How well do first-principles methods describe monoclinic Cu2GeS3 (Cc)?

Formation energy
- calculated, PBEsol: -0.371 eV/atom
- calculated, PBE0: -0.442 eV/atom
- calculated, r2SCAN+rVV10: -0.413 eV/atom
- calculated, r²SCAN: -0.41 eV/atom
- calculated, PBE: -0.329 eV/atom
- calculated, r2SCAN+D3(BJ)-ATM: -0.467 eV/atom
- calculated, HSE06: -0.434 eV/atom
- calculated, LDA: -0.447 eV/atom
- calculated, RPBE: -0.27 eV/atom
- calculated, B3LYP: -0.438 eV/atom
- calculated, SevenNet-0+D3(BJ) (machine-learned potential): -0.391 eV/atom
- calculated, rVV10: -0.359 eV/atom
- calculated, PET-OMat-S (machine-learned potential): -0.329 eV/atom
- calculated, SevenNet-0 (machine-learned potential): -0.33 eV/atom
- lab: -226 kJ/mol, or -0.39 eV/atom (formation enthalpy, 298 K, EMF)

Lattice thermal conductivity at 300 K
- calculated, Boltzmann equation in the hybrid HSE06, by the Boltzmann equation in HSE06: 3.88 W/(m K)
- calculated, Boltzmann equation in r2SCAN: 6.01 W/(m K)
- calculated, r²SCAN: 6 W/(m K)
- lab: 1.2 W/(m K) (thermal conductivity, polycrystal, 298 K)

Band gap
- calculated, r2SCAN's gap plus its shift to 300 K, by r2SCAN's harmonic phonons, and in part a learned potential's expansion of a structure that it relaxed and DFT didn't, on the r2SCAN structure: 0.33 eV
- calculated, PBE0: 1.88 eV
- calculated, evGW0@r2SCAN: 0.57 eV
- calculated, GW (G0W0@HSE06): 0.93 eV
- calculated, r²SCAN: 0.43 eV
- calculated, mBJ: 0.72 eV
- calculated, RPBE: 0.08 eV
- calculated, PBE: 0.09 eV
- calculated, HISS: 2.02 eV
- calculated, HSE06: 1.24 eV
- calculated, PBEsol: 0.17 eV
- calculated, M06-2X: 4.18 eV
- calculated, PBE+D3: 0.15 eV
- calculated, mTASK: 0.98 eV
- lab: 1.59 eV (exciton photoluminescence)